1. hexagonal WO₃ (space group P6/mmm), +0.5% uniaxial strain along [11-20]: GGA-PBE energy relative to the unstrained cell 0.341 meV/atom, uniaxial stress, positive in tension 1.735 GPa
2. Ca4PdO6 (space group R-3c): GGA-PBE computed band gap 1.79 eV
3. Ag2NiAlF7 (space group Imma): r²SCAN largest spin moment on one atom 1.770 μB
4. beta-Sn, -2% biaxial strain in the (001) plane: PW91 (remark: without LO-TO splitting) highest zone-center phonon 142 cm-1 [measured: unstrained Sn (beta-Sn, body-centred tetragonal, I41/amd): highest zone-centre phonon 125.1 cm⁻¹ (300 K, Raman scattering)]